How well do first-principles methods describe PbC10N2H8Br2 (C2/m)?

Volume. Calculations give 13.35 Å³/atom with r2SCAN+rVV10. Measurements give 13.91 Å³/atom (293 K, diffraction).